Formula	Space group	System	Method	Remark	Result	experiment
TlScTiO4	P4/nmm	(001) surface	r2SCAN+rVV10	the crystal distorts in a learned potential	electron affinity E_ea calculated with a semilocal XC functional 2.15 eV; semilocal IP 4.31 eV	-
α-germanium(II) telluride	-	compare: structure	DFT (LDA)	-	band gap calculated within the local density approximation 0.36 eV	band gap = 0.6 eV (distorted rock salt)
WMo	Fd-3m	(221) surface	DFT-r2SCAN	-	surface formation energy 3.5 J/m2	-
cadmium metagermanate	C2/c	-	DD-RSH-CAM with spin-orbit coupling	-	calculated band gap 4.8 eV	-
ThTaN3 (thorium tantalum nitride)	Pnma	-	DD-r2SCANH with spin-orbit coupling	-	minimum direct energy gap less the fundamental gap with the dielectric-dependent hybrid DD-r²SCANH 0.00 eV	-
Sc2SiSe	Cmcm	-	DFT-r2SCAN	-	mass density 4.26 g/cm3; energy above the convex hull of competing phases 4 meV/atom; atomisation energy per atom 5.18 eV per atom; Fermi-level density of states 0.45 per eV per atom	-
cadmium tetraphosphide	P2_1/c	-	DFT-PBEsol	-	magnetic moment 0.0 μB per atom	-
Y2AgSe (yttrium silver selenide)	Cmcm	-	DFT-HSE06	-	calculated band gap 0.0 eV	-
intermetallic YNiIn2(170) surface	Cmcm	treated as non-magnetic	DFT-r2SCAN	-	work function Φ 3.5 eV	-
CuSb3Si2(22-1) surface	Cc	-	DFT-r2SCAN	-	surface formation energy 0.7 J/m2	-
Y6InSi2 (yttrium indium silicide)	Immm	-	DFT-r2SCAN	-	mass density 4.88 g/cm3; energy above the convex hull of competing phases 9 meV/atom; atomisation energy per atom 4.67 eV per atom; Fermi-level density of states 0.61 per eV per atom	-
CaLa2TiO6	P21/c	(111) surface	r2SCAN+rVV10	-	surface formation energy 1.2 J/m2	-